Computed values

[DFT (r2SCAN)] Sr₄O₃ (P4̄3m) (remark: doubtful: two programs disagree under PBEsol): formation enthalpy = -2.4 eV per atom
[DFT-PBEsol] Mg₄PdCu (I422): bulk modulus = 64 GPa
[rev-vdW-DF2] α-nitrogen (N), under 1.5 GPa pressure: cell volume per atom = 17 Å³/atom
[DFT-PBEsol] CaTiO3 (Imma): cell volume per atom = 11 Å³/atom [experimental value: CaTiO3 (Pnma): volume 11.17 Å³/atom (diffraction)]